According to DFT-PBEsol, a sheet of Si3H has a computed minimum direct energy gap of 1.647 eV.

According to HSEsol, the (110) facet of zinc-blende Si0.5Ge0.5 (space group F-43m) (5.9 Å thick hydrogen-passivated film) has a computed minimum direct energy gap of 2.146 eV.

According to SCAN, the (101) surface of Li2PdH4 (space group I4/mmm) (3.7 Å film) has a computed minimum direct energy gap of 3.038 eV.

At the DFT-PBE level, orthorhombic tungsten(VI) dioxydibromide (space group Pmma) shows a computed minimum direct energy gap of 0.785 eV.

At the MS2 level, the (010) facet of monoclinic ordered Sn0.25Ge0.75Te (space group Cm) (10.6-Å-thick slab) shows a computed minimum direct energy gap of 0.562 eV.

According to DFT-PBEsol, the (110) surface of α-CsCl (space group Pm-3m) (17.3 Å film) has a computed minimum direct energy gap of 4.512 eV. In experiments on bulk CsCl (Pm-3m), the band gap is 8.2 eV.

According to HSE06@PBE, the (10-10) facet of wurtzite cadmium(II) selenide (space group P6_3mc) (11.4-Å-thick slab) has a computed minimum direct energy gap of 1.842 eV. Experiment gives bulk CdSe (α, P63mc) a band gap of 1.74 eV (298 K).

According to PBE+D3, monoclinic HgSe2Sn (space group Cm) (remark: doubtful: the gap is so narrow that the bands may be crossed or inverted) has a computed minimum direct energy gap of 0.453 eV.

According to rev-vdW-DF2, a 2D sheet of orthorhombic ordered Sn0.5Ge0.5S (space group Pmc2_1) (N = 3 layers) has a computed minimum direct energy gap of 0.984 eV.

At the PBE0@PBE level, the (010) facet of orthorhombic caesium triiodide (space group Pnma) (10.2-Å-thick slab) shows a computed minimum direct energy gap of 3.413 eV. In experiments on bulk CsI3 (Pnma), the band gap is 1.79 eV (single crystal).

According to DFT-PBEsol, the (11-20) facet of trigonal ordered Ge0.5SiSn0.5C (space group P3m1) (3.5-Å-thick slab) has a computed minimum direct energy gap of 0.931 eV.

According to r2SCAN+rVV10, a 2D sheet of rhombohedral Bi2GeTe4 (space group R-3m) (N = 2 layers) has a computed minimum direct energy gap of 0.818 eV. Experiment gives bulk Bi2GeTe4 (R-3m) a band gap of 0.18 eV.

At the DFT-HSE06 level, the (10-10) facet of hexagonal-diamond germanium (space group P6_3/mmc) (10.4 Å thick hydrogen-passivated film) shows a computed minimum direct energy gap of 1.414 eV.

According to HSE06@PBE, the (11-20) surface of Li2HCl (space group R-3m) (15.0 Å film) has a computed minimum direct energy gap of 4.874 eV.

At the HSE06@PBE level, trigonal BeCdHgTe3 (space group P3m1) shows a computed minimum direct energy gap of 1.067 eV.

According to DFT-r2SCAN, the (010) facet of monoclinic ordered AlAs0.75Sb0.25 (space group Cm) (4.1-Å-thick slab) has a computed minimum direct energy gap of 2.308 eV.

At the vdW-DF-C09 level, a 2D sheet of beta-zirconium chloronitride (N = 2 layers) shows a computed minimum direct energy gap of 2.088 eV. In the lab, bulk ZrNCl (R-3m) shows a smallest direct gap of 3.4 eV (at an unstated temperature, by optical absorption).

At the DFT-HSE06 level, the (001) surface of TiGe2O6 (space group C2/c) (7.9 Å film) shows a computed minimum direct energy gap of 0.475 eV.

At the HSE06@PBE level, the (11-20) facet of rhombohedral dicesium oxide (space group R-3m) (10.7-Å-thick slab) shows a computed minimum direct energy gap of 1.852 eV. In experiments on bulk Cs2O (R-3m), the smallest direct gap is 2.2 eV (powder, 4.2 K, optical absorption).

According to PW91, the (001) facet of tetragonal ordered Ge0.5Si0.5O2 (space group P-42_1m) (11.1-Å-thick slab) has a computed minimum direct energy gap of 1.145 eV.

At the HSE06@PBE level, the (11-20) facet of rhombohedral InNaSe2 (space group R-3m) (4.0-Å-thick slab) shows a computed minimum direct energy gap of 3.048 eV.

According to PW91, the (100) facet of orthorhombic GeSc2Se2Te2 (space group Imm2) (8.5-Å-thick slab) has a computed minimum direct energy gap of 0.648 eV.

At the HSE06@PBE level, the (100) facet of orthorhombic HInO2 (space group Pmn2_1) (11.7-Å-thick slab) shows a computed minimum direct energy gap of 3.024 eV. In the lab, HInO2 (Pmn21) shows an optical gap of 3.7 eV (at an unstated temperature, by diffuse reflectance, on a powder).

At the HSE06@PBE level, Hf4PtS8Se2 (space group Cm) shows a computed minimum direct energy gap of 1.657 eV.

According to HSEsol, a 2D sheet of orthorhombic tin(II) oxide (space group Pmn2_1) (N = 4 layers) has a computed minimum direct energy gap of 2.955 eV. As measured, bulk SnO (P4/nmm) has a smallest direct gap of 2.27 eV.

According to PBE0@PBE, a 2D sheet of monoclinic ordered Bi2S1.5Se1.5 (space group Pm) (N = 2 layers) has a computed minimum direct energy gap of 2.319 eV.

According to r2SCAN+rVV10, the (110) facet of cubic boron nitride (space group F-43m) (7.6-Å-thick slab) has a computed minimum direct energy gap of 3.705 eV. In the lab, BN (hexagonal (layered), P63/mmc) shows a smallest direct gap of 6.42 eV (film, 300 K, photocurrent excitation spectroscopy).

According to PBE+D3(BJ), a 2D sheet of rhombohedral magnesium indium selenide (space group R-3m) (thickness 1 layer) has a computed minimum direct energy gap of 0.843 eV.

According to RPBE, the (001) facet of tetragonal lithium aluminium oxide (space group P4_12_12) (11.0-Å-thick slab) has a computed minimum direct energy gap of 4.017 eV.

At the HSE06@PBE level, a 2D sheet of monoclinic ordered Sb2S0.5Se1.5Te (space group Cm) (thickness 1 layer) shows a computed minimum direct energy gap of 1.347 eV.

According to DFT-HSE06, the (100) facet of orthorhombic GeSi5 (space group Imm2) (7.8 Å thick hydrogen-passivated film) (remark: doubtful: the k-mesh, or the interpolation on it, may be too coarse) has a computed minimum direct energy gap of 1.944 eV.

According to PBE0@PBE, trigonal Al2GaP3 (space group P3m1) has a computed minimum direct energy gap of 3.637 eV.